PBE predicts that trigonal Ti4Mg4B6O5 [P-3m1, trigonal] has a bulk modulus of 197 GPa.
the Hubbard-I limit (on PBEsol, with multiplets scaled to measurement) gives matlockite-type EuOCl a charge-transfer energy from the filled bands to the 4f shell of 3.06 eV and a valence of the lanthanide in the Hubbard-I limit of 3.
HSE06 gives Cs2LaIO6 [R-3m] a calculated least direct gap of 4.13 eV.
r2SCAN predicts that ScRh2Cu [Fm-3m] has a volume of 14 Å³ per atom.
r2SCAN gives MnFeIr4 [P4/mmm] a net moment of 0.0 μB per atom.
HSE06 predicts that triclinic Cr2Mg3N6 [P1, triclinic] has a calculated band gap of 1.5 eV.
r2SCAN predicts that cubic CoFeTaSi [F-43m, cubic] has a largest atomic moment of 1.23 μB, a magnetisation of 0.47 T, a size of the spin polarisation at Fermi level of 100 % and a lead of parallel spins over the best other order of 116 meV per magnetic atom.
optB86b-vdW predicts that trigonal ThSiI [P-3m1, trigonal] has an energy of formation of -1.0 eV per atom.
HSE06 predicts that tetragonal SnZn2Se4 [P-42m, tetragonal] has a calculated least direct gap of 1.46 eV, a density of 5.18 g/cm³ and an energy above competing phases of 21 meV/atom.
r2SCAN+U gives cubic RhNiBa2O6 [Fm-3m, cubic] a density of 6.84 g/cm³ and an energy above competing phases of 19 meV/atom.
r2SCAN predicts that LiMnTe2 [Cm] has a density of 4.68 g/cm³, an energy above competing phases of 137 meV/atom, a cohesive energy of 2.95 eV/atom and a states at Fermi level of 0.23 per eV per atom.
r2SCAN+U gives KNiMnOF5 [Imm2] a volume of 13 Å³ per atom.
Boltzmann equation in PET-MAD, on a structure that the potential relaxed and DFT didn't predicts that rhombohedral BiBa2I [R-3m, rhombohedral] (temperature: 300) has a share of the lattice thermal conductivity that is tunnelling between modes at 300 K by the Boltzmann equation in a learned potential of 7 %, a share of the heat-carrying phonons' scattering that is by four-phonon collisions at 300 K by the Boltzmann equation in a learned potential of 22 %, a free path beyond which half of the heat is carried at 300 K by the Boltzmann equation in a learned potential of 12.1 nm, a lattice thermal conductivity along a at 300 K by the Boltzmann equation in a learned potential of 0.88 W/(m K), a lattice thermal conductivity along b at 300 K by the Boltzmann equation in a learned potential of 0.88 W/(m K) and a lattice thermal conductivity along c at 300 K by the Boltzmann equation in a learned potential of 0.55 W/(m K).
r2SCAN+U gives NaMnO2 [Pmmn] a largest atomic moment of 3.31 μB, a magnetisation of 0.00 T and a lead of parallel spins over the best other order of -75 meV per magnetic atom. In experiments on NaMnO2 (C2/m), the ordered moment is 2.92 μB (for Mn).
HSE06 gives AgInTe2 [I-42d] a calculated least direct gap of 0.99 eV, a density of 5.80 g/cm³ and an energy above competing phases of -63 meV/atom. Experimentally, AgInTe2 (I-42d) has a smallest direct gap of 1.12 eV (300 K, absorption) and a density of 6.12 g/cm³ (chalcopyrite, X-ray).
r2SCAN predicts that trirutile-type NiSb2O6 has a bulk modulus of 203 GPa.
r2SCAN+rVV10 gives Tl2PbCdTe4 [I222] a calculated band gap of 0.3 eV.
r2SCAN predicts that LaSc(BO3)2 [R-3] (no spin) has a calculated least direct gap of 5.31 eV.
DD-r2SCANH with spin-orbit coupling gives Ba2AgO2Cl [R-3m] a calculated band gap of 5.2 eV.
r2SCAN gives Ca5Y2Ge2Si8 [Amm2] a net moment of 0.0 μB per atom.
HSE06 predicts that MgZnS2 [I-42d] has a calculated band gap of 3.9 eV.
HSE06 gives trigonal MnZnS2 [P3m1, trigonal] a calculated band gap of 3.3 eV.
r2SCAN predicts that cubic RuGd2H6 [Fm-3m, cubic] has a density of 7.51 g/cm³, an energy above competing phases of 22 meV/atom, a cohesive energy of 3.73 eV/atom and a states at Fermi level of 0.37 per eV per atom.
PBE predicts that Tl2Hg3Te4 [C2/c] has an energy of formation of -0.2 eV per atom.